Simulation summary

r²SCAN+rVV10 predicts that the (211) surface of PbLa2Se4 (I-42d) has a specific surface energy of 0.71 J/m2.
r2SCAN gives SnGe₂Si (#33) a computed band gap of 0.57 eV.
r²SCAN+rVV10 gives B1 RbI a modulus of elasticity in shear of 6 GPa and a Young modulus of 15 GPa. In the lab, it shows a shear modulus of 5.03 GPa and a Young's modulus of 13.04 GPa (NaCl structure, polycrystal, 298 K, Voigt-Reuss-Hill average of single-crystal constants, from single-crystal elastic constants).
HSE06 predicts that olivine-type MgCaGeO₄ has a computed direct band gap of 5.56 eV.